Calculated properties

formula	symmetry	case	theory	remark	result	experiment
ZrTa2GaC2	P63mc	-	LDA	-	density of states within about 0.4 eV of the Fermi level 0.314 states/eV per atom	-
Ti6Sn2O	#225	-	SG4	-	density of states within about 0.2 eV of the Fermi level 1.241 states/eV per atom	-
VAlO2	#166	-	r2SCAN+D3(BJ)	doubtful: the cells may be in different spin or electronic states, so their differences needn't come from the stated change	formation energy -2.09 eV per atom	-
Cs2SCl4IBr	#107	-	PET-MAD-S 1.6 (machine-learned potential)	-	lowest optical phonon at the zone centre (negative if imaginary) 38.98 cm⁻¹	-
orthorhombic platinum monogermanide	-	under biaxial strain of +1.5% in the (001) plane	r2SCAN	-	volume 16.7 Å³ per atom	unstrained PtGe (Pnma): volume 16.14 Å³/atom (diffraction)
boron nitride	#42	+3% [100]/[010] shear strain	HISS	-	theoretical smallest direct gap 6.723 eV	BN (hexagonal (layered), P63/mmc): smallest direct gap 6.42 eV (film, 300 K, photocurrent excitation spectroscopy)
SrLa	#129	-	PBEsol	-	lowest optical phonon at the zone centre (negative if imaginary) 50.99 cm⁻¹; resistivity from phonons at 300 K (in the basal plane) 64.09 μΩ cm; resistivity from phonons at 300 K (along c) 296.2 μΩ cm; electron-phonon coupling constant λ 0.633; electrons' mean free path at 300 K 2.487 nm	-
V5Fe	#65	-	r2SCAN	without LO-TO splitting	highest zone-center phonon frequency 319 cm⁻¹	-
Ga7NP3Sb3	#160	-	r2SCAN	-	volume 22.5 Å³ per atom	-
Ba2CN2Br2	C2/m	-	SG4	-	theoretical band gap 4.00 eV	-
Mg2Cd4SeTe5	P3m1	-	PBEsol+SOC	doubtful: it includes the strain energy of another functional's geometry	formation energy -0.54 eV per atom	-
PbNb2GaSb2	P-4m2	on the lattice of GeNb2GaSb2	MS2	-	density of states within about 0.2 eV of the Fermi level 0.363 states/eV per atom	-
Pt2SeS	#69	-	HISS	-	energy of mixing from PtS and PtSe in the P42/mmc structure 24.98 meV/atom	-
PdPt3Te4	C2/m	-	SOGGA	-	formation energy -0.26 eV per atom	-
Li2SrO2	#164	-	SevenNet-l3i5 (machine-learned potential)	-	shear modulus (Hill average) 47.58 GPa; Young's modulus (Hill average) 116.8 GPa; elastic constant C11 118.8 GPa; elastic constant C12 34.20 GPa; elastic constant C13 43.56 GPa; elastic constant C33 176.8 GPa	-
stannite Cu2CdSiTe4	#121	-	LDA	-	theoretical smallest direct gap 0.237 eV	-